{"formula": "GeRh2SiZn4", "sg": "P-6m2", "xc": "HSE06", "volume [Å³ per atom]": 14.9}
{"formula": "As4B2In3Sb", "sg": "R3m", "xc": "r²SCAN", "volume [Å³ per atom]": 23.6}
{"formula": "Na2SnTeO6", "sg": "R3", "case": "-1% uniaxial strain along [0001]", "xc": "GGA-PBEsol", "volume [Å³ per atom]": 13.1, "experimental value": "unstrained Na2SnTeO6 (P21/c): volume 11.35 Å³/atom (diffraction)"}
{"formula": "Te2Ti", "sg": "R-3m", "xc": "optB86b-vdW", "volume [Å³ per atom]": 27.4, "experimental value": "Te2Ti (P-3m1): volume 26.76 Å³/atom (diffraction)"}
{"formula": "CaPb2S5Sn2", "sg": "Imm2", "xc": "GGA-PBEsol", "volume [Å³ per atom]": 24.4}
{"formula": "zinc-blende SiGe", "sg": "F-43m", "xc": "AM05", "volume [Å³ per atom]": 21.7}
{"formula": "Bi2O2Se", "sg": "I4/mmm", "xc": "GGA-PBEsol", "volume [Å³ per atom]": 18.2, "experimental value": "volume 18.49 Å³/atom (diffraction)"}
{"formula": "GaISe", "sg": "C2/m", "xc": "HSE06+D3(BJ)", "volume [Å³ per atom]": 29.8}
{"formula": "TaNbFe", "sg": "Imma", "xc": "r²SCAN", "volume [Å³ per atom]": 15.5}
{"formula": "TaTi2", "sg": "Cmcm", "xc": "HSEsol+SOC", "volume [Å³ per atom]": 17.1}
{"formula": "Br4Cs4FrH", "sg": "I4/m", "case": "+1.5% uniaxial strain along [100]", "xc": "r²SCAN", "volume [Å³ per atom]": 47.2}
{"formula": "Nb2PdSi2", "sg": "Immm", "xc": "PET-OMAD-S (machine-learned potential)", "volume [Å³ per atom]": 15.0}
{"formula": "Hg7Se6Te", "sg": "R3m", "case": "at 2 GPa", "xc": "LDA", "volume [Å³ per atom]": 28.0}
{"formula": "PSi", "sg": "R3m", "xc": "rVV10", "remark": "doubtful: it relaxed to a cell whose proportions differ from the given one's by over 8%", "volume [Å³ per atom]": 21.0, "experimental value": "PSi (Cmc21): volume 20.64 Å³/atom (293 K, diffraction)"}
{"formula": "B4 MgSe", "case": "+1.5% uniaxial strain along [11-20]", "xc": "r²SCAN", "volume [Å³ per atom]": 26.3}
{"formula": "O2RbRh", "sg": "R-3m", "xc": "r²SCAN", "volume [Å³ per atom]": 13.6}